DFT results

Crystal	Space group	Case	Method	Remark	Result	experimental value
CoRuAs	#216	-	r²SCAN	-	elastic stiffness c12 152.2 GPa; elastic stiffness c44 35.09 GPa; maximum atom-resolved spin moment 0.617 μ_B; transverse acoustic velocity vT in polycrystalline form 2.246 km s⁻¹; Debye temperature (elastic) 312.2 K	-
CoPt3Ni4	#44	-	HISS	-	DOS near EF (about ±0.2 eV) 0.239 states/eV per atom; DOS spin polarization near EF -28.91 %; maximum atom-resolved spin moment 2.379 μ_B	-
Sb2Se3	#164	-	r2SCAN+D3(BJ)	-	volume 27.5 Å³ per atom	Sb2Se3 (Pnma): volume 26.92 Å³/atom (diffraction)
Rb3RuH6	#225	at 3 GPa	HSE	-	maximum atom-resolved spin moment 0.534 μ_B	-
Hf2TiSi2	#12	-	r²SCAN	-	DOS near EF (about ±0.2 eV) 0.556 states/eV per atom; isotropic shear modulus μ (Hill approximation) 82.53 GPa; VRH-averaged elastic modulus E 208.5 GPa; VRH Poisson's ratio 0.263; longitudinal sound velocity vl (polycrystalline) 5.397 km s⁻¹; transverse acoustic velocity vT in polycrystalline form 3.059 km s⁻¹	-
AlB5N5As	#187	on the lattice of AlB5N5P	r²SCAN	-	DOS near EF (about ±0.4 eV) 0.054 states/eV per atom	-
FeIr2Al4	#131	-	BEEF-vdW	-	DOS near EF (about ±0.4 eV) 0.358 states/eV per atom; energy difference ΔE with respect to the I4/mmm ordered configuration -11.10 meV/atom	-
CrInO4	#164	-	vdW-DF	doubtful	effective mass of electrons 3.06 m0	-
Al3NP2	#156	-	PET-OMat-S (machine-learned potential)	-	ΔEf -0.61 eV/atom	-
half-Heusler TiPtGe	#216	+2.4% biaxial strain in the (110) plane	WC	-	harmonic mean of the directional hole effective masses 0.620 m0; E_strain 15.14 meV/atom; average of the two in-plane principal stresses (tension taken as positive) 5.915 GPa	-
IrNi3Ti6Al2	#156	-	AM05	doubtful: it includes the strain energy of another functional's geometry	ΔEf -0.36 eV/atom	-
NaBiS2	Pm	-	r2SCANh	-	theoretical energy gap 1.93 eV	NaBiS2 (alloy, Fm-3m): band gap 1.4 eV (nanostructure, optical absorption)
Ru4Ir3RhCo2	#5	-	GGA-PBEsol	-	DOS near EF (about ±0.2 eV) 1.012 states/eV per atom; DOS spin polarization near EF 2.46 %	-
Fe2Ir3	#12	spins parallel	GGA-PBEsol	-	net magnetization 0.94 Bohr magnetons per atom	-
BaSrZn2	#160	-	SOGGA	-	ΔEf -0.13 eV/atom	-
PuIr3B2	#191	+2.4% biaxial strain in the (0001) plane	MGGAC	-	DOS near EF (about ±0.2 eV) 0.299 states/eV per atom; DOS spin polarization near EF 55.96 %; maximum atom-resolved spin moment 5.337 μ_B	-
V2IrNi2Si4	P3m1	-1% uniaxial strain along [0001]	rMS-RPBEl	-	DOS near EF (about ±0.2 eV) 0.442 states/eV per atom; DOS spin polarization near EF 21.51 %; maximum atom-resolved spin moment 0.793 μ_B	-
MnRh5Ag2	I4/mmm	-	GGA-PBEsol	not the ground state	DOS near EF (about ±0.2 eV) 0.982 states/eV per atom; DOS spin polarization near EF 24.39 %; isotropic shear modulus μ (Hill approximation) 96.83 GPa; VRH-averaged elastic modulus E 251.4 GPa; elastic stiffness c11 312.7 GPa; elastic stiffness c12 170.0 GPa	-
LaIrAl6	#123	-	vdW-DF2	-	ΔEf -0.63 eV/atom	-
Rb3CrO4	#121	on the lattice of K3CrO4	PBEsol+DMFT	-	maximum long-time d-shell magnetic moment in the paramagnetic phase 0.958 μ_B; max. d-shell μ_inst 1.775 μ_B; mass enhancement m*/m 2.489	-
Ti2CrIr2CuGa2	#115	P-4m2 order with 100% unlike pairs	r²SCAN	-	unit-cell edge length a 4.288 angstrom; lattice parameter c 6.095 angstrom; density ρ 10.89 g/cm^3; ⟨dNN⟩ 2.620 angstrom	-
Fe2PtPdNi4	Pmm2	-	GGA-PBEsol	-	net magnetization 1.17 Bohr magnetons per atom	-
CsCdCoH6	#149	-	PET-OMat-S (machine-learned potential)	-	ΔEf -0.10 eV/atom	-
C10ZnMn2O10	#2	-	rVV10	-	theoretical energy gap 2.89 eV	-